Simulation summary

PBEsol gives tetragonal SrZn3S4 (P4/mmm, #123) (remark: without LO-TO splitting) an ω_max(Γ) of 379 cm^-1. PBEsol gives cubic Pt7Au (Fm-3m, #225) a bulk resistivity at room temperature of 9.7 μΩ·cm. r2SCAN gives SnSi5 (I-4m2) a ΔHf of 0.10 eV per atom. r2SCAN gives monoclinic Rb2GeSeTe (P21/m, #11) a theoretical band gap of 0.96 eV. r2SCAN+SOC gives orthorhombic Ti2GaGe3 (Amm2, #38) (+2.4% biaxial strain in the (001) plane) an atomic volume of 16.4 Å3/atom. HSE06 gives tetragonal SrCu2O2 (I41/amd, #141) a lowest q = 0 optical phonon frequency ν_opt (minus sign if imaginary) of 68.40 cm^-1. LDA gives tetragonal InGa4P2Sb3 (I-4m2, #119) (on the lattice of InGa4P2As3) (remark: doubtful: a control may not isolate what it is meant to, or may not be quite as described) a theoretical Eg^dir of 0.296 eV. HSE06 gives β-MoB (Cmcm) (-0.5% biaxial strain in the (010) plane) a lowest q = 0 optical phonon frequency ν_opt (minus sign if imaginary) of 205.9 cm^-1. MACE-MPA-0 (machine-learned potential) gives Ti2ZnN MAX phase an atomic volume of 13.4 Å3/atom. r2SCAN+D3(BJ)-ATM gives cubic Zn6GeO8 (Fm-3m, #225) a ΔHf of -1.63 eV per atom. PBEsol predicts that NbW3 (P4/mmm) has a lowest q = 0 optical phonon frequency ν_opt (minus sign if imaginary) of 150.4 cm^-1. r2SCAN predicts that SrAl2O4 (P21) has a static k value of 8.8. In the lab, unstrained ZrPd2Al (Heusler, Fm-3m) shows a band gap of 0 eV (a metal, no gap). HSE06 predicts that Heusler ZrPd2Al (+3% biaxial strain in the (001) plane, other dimensions held) has a theoretical band gap of 0.00 eV. PBEsol predicts that rhombohedral SrSnF6 (R-3, #148) has a ΔHf of -3.08 eV per atom. LDA gives orthorhombic Cd5S4Se (Imm2, #44) (remark: doubtful: it includes the strain energy of another functional's geometry) a ΔHf of -0.64 eV per atom. r2SCAN predicts that tetragonal RhPt2Zn3 (P4/mmm, #123) has a ΔHf of -0.57 eV per atom. PBEsol gives tetragonal Ti4IrPd (P4/mmm, #123) an elastic constant C33 of 207.3 GPa, an elastic constant C44 of 110.1 GPa, a ν_VRH of 0.302, a longitudinal acoustic velocity (polycrystalline average) of 5.591 km/s, a polycrystalline transverse sound velocity of 2.976 km/s and a θD from the mean sound velocity of 399.5 K. PBEsol predicts that tetragonal BaSn3Pd (I4mm, #107) has a ρλ along the c-axis of 24.28 10⁻¹⁶ Ω m². PBEsol predicts that Sr2OIBr (Ima2) (+0.75% biaxial strain in the (100) plane) has an energy relative to the unstrained structure of 0.490 meV/atom and a ⟨σ∥⟩ (tension positive) of 0.352 GPa. As measured, Ti (P63/mmc) has a volume of 17.66 Å³/atom (diffraction). r2SCAN gives alpha-Ti (P63/mmc) an atomic volume of 17.3 Å3/atom. LDA gives trigonal KHf2N3 (P-3m1, #164) a theoretical Eg^dir of 2.264 eV. r2SCAN gives tetragonal Ba2NbS2Se2 (I4/mmm, #139) an atomic volume of 27.5 Å3/atom. r2SCAN gives cubic NbRuAs (F-43m, #216) a theoretical band gap of 0.56 eV. PET-OMat-S (machine-learned potential) predicts that cubic Al4PN3 (Pm-3m, #221) has an atomic volume of 10.6 Å3/atom.